Computed values

Task: estimate the r²SCAN result for K2SnH6 (Fm-3m).
Answer: average volume per atom 15.4 Å³ per atom

Task: estimate the r²SCAN result for SnAu2Th (P6_3/mmc, no. 194).
Answer: average volume per atom 23.4 Å³ per atom

Q: What does SCAN give for Ru2O3F (Amm2, no. 38)?
A: The average volume per atom is 10.9 Å³ per atom.

Task: estimate the HSE result for Ir2V2Ge9 (Imm2, no. 44).
Answer: average volume per atom 19.9 Å³ per atom

Q: What does r2SCAN+rVV10 give for SrSe3 (Pca2_1, no. 29)?
A: The average volume per atom is 28.4 Å³ per atom.

Task: estimate the r2SCAN+U result for nickel rhodite (Imma, no. 74).
Answer: average volume per atom 11.0 Å³ per atom

Q: What does r²SCAN give for SrCaVMoO6 (P42)?
A: The average volume per atom is 11.7 Å³ per atom.

Task: estimate the r²SCAN result for MoGaSi (Fdd2).
Answer: average volume per atom 14.3 Å³ per atom

Task: estimate the r2SCAN+rVV10 result for LiInSi (P63mc).
Answer: average volume per atom 19.7 Å³ per atom

Task: estimate the GGA-PBEsol result for RhRuZrY4N (C2, no. 5).
Answer: average volume per atom 20.7 Å³ per atom

Task: estimate the HSE result for LiZnGaO3 (P21).
Answer: average volume per atom 11.2 Å³ per atom

Experiment gives Cr2O3 (R-3c) a volume of 9.64 Å³/atom (298 K, diffraction).
Q: What does r²SCAN give for Cr2O3 (R-3c)?
A: The average volume per atom is 9.6 Å³ per atom.

Q: What does r²SCAN give for Al2Ga2GeO8 (C2/m, no. 12)?
A: The average volume per atom is 10.2 Å³ per atom.

Task: estimate the r2SCAN+U+rVV10 result for WOCl2 (Immm).
Answer: average volume per atom 19.9 Å³ per atom

Task: estimate the r2SCAN+U result for FeMnO3 (C2/m, no. 12).
Answer: average volume per atom 11.3 Å³ per atom

Task: estimate the r2SCAN+rVV10 result for OsK2O2F4 (I4/mmm, no. 139).
Answer: average volume per atom 15.3 Å³ per atom

Task: estimate the r²SCAN result for Mo2TiC3 (P6_3/mmc, no. 194).
Answer: average volume per atom 10.3 Å³ per atom

Task: estimate the r²SCAN result for Ru2Ba4Li2KH15 (P-3m1, no. 164).
Answer: average volume per atom 13.0 Å³ per atom

Task: estimate the HSE result for Re2CrMgLi2B6P12 (Cm, no. 8).
Answer: average volume per atom 13.3 Å³ per atom

Q: What does GGA-PBEsol give for Cu3Ge (I4/mmm)?
A: The average volume per atom is 12.2 Å³ per atom.

Task: estimate the r²SCAN result for actinium oxyfluoride (F-43m, no. 216).
Answer: average volume per atom 17.6 Å³ per atom

Q: What does r²SCAN give for GeSb2Te (R-3m)?
A: The average volume per atom is 31.4 Å³ per atom.

Task: estimate the r²SCAN result for Sn3Cu4Ge (P-6m2, no. 187).
Answer: average volume per atom 17.8 Å³ per atom

Q: What does r2SCAN+rVV10 give for Rb2KBi2ScS6 (P-3m1)?
A: The average volume per atom is 26.4 Å³ per atom.

Task: estimate the r²SCAN result for SnCu7S8 (F-43m, no. 216).
Answer: average volume per atom 18.2 Å³ per atom

Experiment gives ZnGeP2 (I-42d) a volume of 20.05 Å³/atom (diffraction).
Q: What does r²SCAN give for chalcopyrite ZnGeP2 (I-42d)?
A: The average volume per atom is 19.9 Å³ per atom.

Q: What does HSE give for ScAgTe2 (P3m1, no. 156)?
A: The average volume per atom is 29.4 Å³ per atom.

Q: What does r2SCAN+rVV10 give for DyTlSe2 (R-3m, no. 166)?
A: The average volume per atom is 28.5 Å³ per atom.

Task: estimate the r²SCAN result for barium orthotellurate (P2_1/c, no. 14).
Answer: average volume per atom 17.1 Å³ per atom

Task: estimate the r²SCAN result for SnPtMg (P-62m, no. 189).
Answer: average volume per atom 19.1 Å³ per atom

Q: What does r2SCAN+rVV10 give for TlCuZrSe3 (Cmcm)?
A: The average volume per atom is 23.4 Å³ per atom.

Q: What does HSEsol give for CuBe2BS4 (I-4)?
A: The average volume per atom is 14.0 Å³ per atom.